rhombohedral Mo₆SbS₈ (R3̄, no. 148), (0001)-plane biaxial strain: +1.5% by CHGNet 0.3.0 (machine-learned potential) -> volume 19.4 Å³ per atom
PdPtGeSi (Pm), -3.6% uniaxial strain along [001] by MACE-MPA-0 (machine-learned potential) -> energy relative to the unstrained cell 10.36 meV/atom, uniaxial stress, positive in tension -6.036 GPa
TaNbCo4 (R-3m), +4.5% biaxial strain in the (0001) plane by LDA -> density of states within about 0.4 eV of the Fermi level 1.583 states/eV per atom, spin polarisation near the Fermi level -9.74 %, largest spin moment on one atom 0.584 μB
As2Se3 (C2/m), +3% biaxial strain in the (100) plane by LDA -> energy relative to the unstrained cell 12.96 meV/atom, mean in-plane stress, positive in tension 2.954 GPa
tetragonal Sr₂PbGeO₆ (P4/mmm, no. 123) by MACE-MPA-0 (machine-learned potential) -> bulk modulus 126 GPa
rhombohedral ZrTaCSi (R3m, no. 160), at 6 GPa by LAK -> density of states within about 0.2 eV of the Fermi level 0.565 states/eV per atom, mean Fermi velocity 4.656 10⁵ m/s
γ-GeTe by rev-vdW-DF2 -> density 6.150 g/cm³, mean distance to the nearest neighbour 2.905 Å, lattice constant a 12.00 Å, lattice constant b 4.227 Å, lattice constant c 4.265 Å, mean distance from the Te site to its 3 nearest neighbours 2.918 Å; vs observed: GeTe (rhombohedral, R3m): density = 6.18 g/cm³ (300 K)
orthorhombic TaTi₂VSi₄ (Pmm2, no. 25) by GGA-PBEsol -> volume 14.2 Å³ per atom
rhombohedral InBAsSb (R3m, no. 160) by GGA-PBEsol -> density of states within about 0.2 eV of the Fermi level 0.353 states/eV per atom, mean Fermi velocity 8.773 10⁵ m/s
hexagonal AuAg₃In₂ (P6̄m2, no. 187), at 2 GPa by GGA-PBEsol -> volume 18.2 Å³ per atom
trigonal NbTa₂C₃ (P3̄m1, no. 164) by MACE-MPA-0 (machine-learned potential) -> formation energy -0.61 eV per atom
BaCaNb2O6 (P4/mmm) by CHGNet 0.3.0 (machine-learned potential) (remark: without LO-TO splitting) -> highest zone-center phonon 429 cm⁻¹
orthorhombic AgCuAs₂S₂ (Pmn2₁, no. 31), under biaxial strain of -3% in the (010) plane, other dimensions fixed by TPSS -> calculated band gap 0.00 eV
monoclinic ordered Hf₀.₂₅Zr₀.₇₅O₂ (C2/m, no. 12), at 16 GPa by GGA-PBEsol -> electron effective mass 0.71 electron masses
trigonal ordered In₀.₅Ga₁.₅BSb₃ (P3m1, no. 156) by GGA-PBEsol -> formation energy 0.24 eV per atom
Ga2AlN3 (P3m1) by GGA-PBEsol -> elastic constant C33 406.9 GPa, elastic constant C44 94.61 GPa
orthorhombic Si₂CO₆ (C222, no. 21), at 2.5 GPa by GGA-PBEsol -> volume 11.5 Å³ per atom
monoclinic ordered Ge₁.₅Sn₁.₅N₄ (Pm, no. 6) by WC -> formation energy 0.03 eV per atom
tetragonal CoAgIn₅Sn (P4mm, no. 99), at 1.5 GPa by r²SCAN -> magnetic moment 0.10 μB per atom
ordered W₀.₅Mo₀.₅TeS, sheet, in-plane εxx = εyy = +1.2% by PET-OMat-S (machine-learned potential) -> energy relative to the unstrained cell 3.698 meV/atom, mean in-plane stress, positive in tension 1.402 N/m
trigonal ordered Sc₀.₅Al₀.₅N (P3m1, no. 156), under biaxial strain of +3% in the (0001) plane, other dimensions fixed by HSE -> calculated smallest direct gap 4.019 eV
rhombohedral Li₂ZrTeO₆ (R3, no. 146) by GGA-PBEsol (remark: doubtful) -> hole mass (harmonic mean over directions) 2.579 m_e
trigonal TaNbC (P3̄m1, no. 164) by GGA-PBE (remark: without LO-TO splitting) -> highest zone-center phonon 626 cm⁻¹
hexagonal Al₄SbPS₃ (P6̄m2, no. 187), at 2 GPa by PET-OMat-S+D3(BJ) (machine-learned potential) -> volume 19.8 Å³ per atom
hexagonal Ni₂Ge (P6₃/mmc, no. 194) by GGA-PBEsol -> density 9.203 g/cm³, mean distance to the nearest neighbour 2.365 Å, lattice constant a 3.975 Å, lattice constant c 5.011 Å, mean distance from the Ni site to its first shell of neighbours 2.559 Å; vs observed: a = 3.934, c = 5.056 Å (B8_1)
monoclinic HfPtS₄ (P2/m, no. 10) by TPSS -> hole mass (harmonic mean over directions) 0.570 m_e
tetragonal AlNbO₄ (P4̄m2, no. 115), at 4 GPa by GGA-PBE (remark: doubtful) -> hole mass (harmonic mean over directions) 1.058 m_e
monoclinic ordered NiGe₀.₂₅Si₀.₇₅ (Pm, no. 6), at 8 GPa by PET-OMat-S (machine-learned potential) -> volume 11.9 Å³ per atom
monoclinic ordered Ge₁.₅Si₁.₅N₄ (Cc, no. 9), (100)-plane biaxial strain: +2% by PET-OMAD-S (machine-learned potential) -> energy relative to the unstrained cell 10.38 meV/atom, mean in-plane stress, positive in tension 7.180 GPa
Rb2MnTe2 (Ibam), -1.5% biaxial strain in the (001) plane by GGA-PBEsol -> volume 37.5 Å³ per atom; vs observed: unstrained Rb2MnTe2 (Ibam): volume = 39.08 Å³/atom (diffraction)
CoNi3Si8 (Pmmm), +2% biaxial strain in the (001) plane, other dimensions held by GGA-PBE -> density of states within about 0.4 eV of the Fermi level 0.236 states/eV per atom, energy relative to the unstrained cell 11.07 meV/atom, mean in-plane stress, positive in tension 6.429 GPa
orthorhombic CsSnClI₂ (Pmmm, no. 47) by optB88-vdW -> calculated smallest direct gap 1.789 eV